Simulation summary

At the optB88-vdW level, anatase hafnium oxide shows a calculated direct gap E_g,dir of 4.832 eV. Experiment gives HfO2 (phase not stated) a smallest direct gap of 5.9 eV.

According to HSE03, MgScSe2I (I-4m2) (at 6 GPa) has a calculated direct gap E_g,dir of 2.485 eV.

At the DFT-PBEsol level, cubic lithium iodide (pressurized to 4 GPa) shows a calculated direct gap E_g,dir of 4.812 eV. Experiment gives LiI (NaCl structure, Fm-3m) at ambient pressure a band gap of 6.1 eV.

According to DFT (LDA), AlBN2 (R3m) has a calculated direct gap E_g,dir of 3.942 eV.

According to B3LYP, B4NP3 (Pmm2) has a calculated direct gap E_g,dir of 2.369 eV.

At the B3PW91 level, B3 aluminum arsenide (pressurized to 1 GPa) shows a calculated direct gap E_g,dir of 3.409 eV. In the lab, AlAs (F-43m) at ambient pressure shows a smallest direct gap of 3.13 eV (Γ point).

At the HSE06@PBE level, w-boron nitride ((11-20) in-plane biaxial strain of +2%) shows a calculated direct gap E_g,dir of 9.618 eV. Measurements on BN (hexagonal layered, P63/mmc) find a smallest direct gap of 6.36 eV (film, 300 K, photocurrent excitation spectroscopy).

According to HSE06@PBE, MgTe (magnesium telluride) (P63mc) has a calculated direct gap E_g,dir of 3.109 eV. Experimentally, MgTe (F-43m) has a band gap of 3.6 eV.

According to HSE06@PBE, an isolated sheet of HfSe2 (hafnium diselenide) has a calculated direct gap E_g,dir of 2.464 eV.

According to DFT-PBEsol, ScTaO4 (scandium tantalate) (Cmc21) (+3% strain applied along the [010] axis) has a calculated direct gap E_g,dir of 3.112 eV.

At the DFT-PBEsol level, ZrSn3S8 (R-3m) shows a calculated direct gap E_g,dir of 0.647 eV.

According to DFT-PBEsol, clinopyroxene calcium magnesium metasilicate ((001) in-plane biaxial strain of -1%) has a calculated direct gap E_g,dir of 5.130 eV.

According to DFT-PBE, YGaAl2N4 (P3m1) (-3% strain applied along the [0001] axis) has a calculated direct gap E_g,dir of 2.487 eV.

At the DFT-PBE level, SnGeO2 (P4/nmm) (+3% strain applied along the [110] axis) shows a calculated direct gap E_g,dir of 1.893 eV.

At the DFT (r2SCAN) level, Sc3YAl2N6 (Cm) shows a calculated direct gap E_g,dir of 3.062 eV.

At the GFN1-xTB (tight binding) level, an isolated sheet of W2S3Se (uniaxial strain of +1% parallel to the shortest primitive vector) shows a calculated direct gap E_g,dir of 2.071 eV.

According to DFT-PBEsol, Y6ScInN8 (R-3m) (-3% biaxial strain in the (10-10) plane) has a calculated direct gap E_g,dir of 0.606 eV.

According to HSE06@PBE, PbGePAs (R3m) has a calculated direct gap E_g,dir of 1.003 eV.

According to PBE0@PBE, W4S7Se (Pm) (under uniaxial strain of +1% in the [010] direction, other dimensions fixed) has a calculated direct gap E_g,dir of 2.610 eV.

At the revTPSS level, InAgTi2O6 (I-42m) shows a calculated direct gap E_g,dir of 1.487 eV.

According to DFT-PBE, CaMgF4 (Cmc21) (pressurized to 4 GPa) has a calculated direct gap E_g,dir of 6.936 eV.

According to DFT-PBE, K3GaSe3 (P21/c) has a calculated direct gap E_g,dir of 2.199 eV.

At the AM05 level, Hf2TiSiO8 (I-4m2) (+1.2% strain applied along the [110] axis) shows a calculated direct gap E_g,dir of 3.764 eV.

At the HSE06@PBE level, CaCN2 (R-3m) (+2.4% uniaxial strain along [11-20]) shows a calculated direct gap E_g,dir of 5.394 eV.

At the hybrid DFT (HSE06) level, CsLiTe2 (P63/mmc) (at 1.5 GPa) shows a calculated direct gap E_g,dir of 0.380 eV.

At the DFT-PBEsol level, YSc2AlN4 (P4mm) shows a calculated direct gap E_g,dir of 0.356 eV.

According to HSE06@PBE, KSrCO3F (P-6m2) (+3% strain applied along the [0001] axis) has a calculated direct gap E_g,dir of 5.897 eV. In experiments on unstrained KSrCO3F (P-6m2), the optical gap is 6.36 eV (single crystal, UV transmission cut-off wavelength).

According to HSE06@PBE, HgCd3S4 (Pm) (pressurized to 4.5 GPa) has a calculated direct gap E_g,dir of 1.755 eV.

According to PBE0, MgCd3S2Te2 (P3m1) has a calculated direct gap E_g,dir of 1.745 eV.

At the HSE06@PBE level, Zn4SnSiO8 (I-4) (in the Zn4GeSiO8 lattice) shows a calculated direct gap E_g,dir of 3.833 eV.

At the HSE06@PBE level, 3R-gallium selenide (+1.6% biaxial (0001) strain at constant perpendicular cell length) (remark: doubtful: the step to a band edge, which was taken from another method's bands, may not hold here) shows a calculated direct gap E_g,dir of 0.969 eV. Measurements on unstrained GaSe (R3m) find a band gap of 2.1 eV (Photoluminescence).

At the hybrid DFT (HSE06) level, ScGaGeSiO7 (P1) shows a calculated direct gap E_g,dir of 5.833 eV.